DFT results

TiSi$_2$TaC$_4$ (P3m1), substitutional Pb on the Ti site, 1 of 4 replaced
functional: DFT-PBEsol
density of states within about 0.4 eV of the Fermi energy: 0.229 states/eV per atom

α-Na$_2$MgPb, (10$\bar{1}$0) face, 13.4 Å thick
functional: TPSS
remark: doubtful: it includes the strain energy of another functional's geometry
surface energy γ: 0.61 J m⁻²

W$_2$MoS$_3$Se$_3$ (Cm), two-dimensional (2D) nanosheet, number of layers: 2
functional: optB86b-vdW
calculated smallest valence-to-conduction band gap at the same k-point: 1.440 eV

orthorhombic germanium(II) selenide, two-dimensional (2D) nanosheet, layer number N = 1
functional: DFT (LDA)
calculated smallest valence-to-conduction band gap at the same k-point: 1.144 eV
measured: GeSe (Pnma): smallest direct gap 1.52 eV (nanostructure, 4 layers, diffuse reflectance)

Cr$_2$SeTe (P4mm), two-dimensional (2D) nanosheet, number of layers: 2
functional: rev-vdW-DF2
remark: doubtful
density of states within about 0.2 eV of the Fermi energy: 0.766 states/eV per atom
spin polarization P close to the Fermi level: 47.04 %

LiAsSe2 (C2/m), (110) surface, 16.2 Å film
functional: DFT-PBEsol
mean NN distance: 2.469 angstrom
extent of the slab's atomic coordinates along the surface normal: 13.92 angstrom
smallest interatomic separation: 2.337 angstrom

InCu3O2 (R-3m), (0001) surface, 6.5 Å film
functional: PBE+U
ionization energy: 4.83 eV

BaPtP (P2$_1$3), neutral P vacancy defect, 24-atom supercell, elemental reference states
functional: DFT (LDA)
defect formation energy: 3.16 eV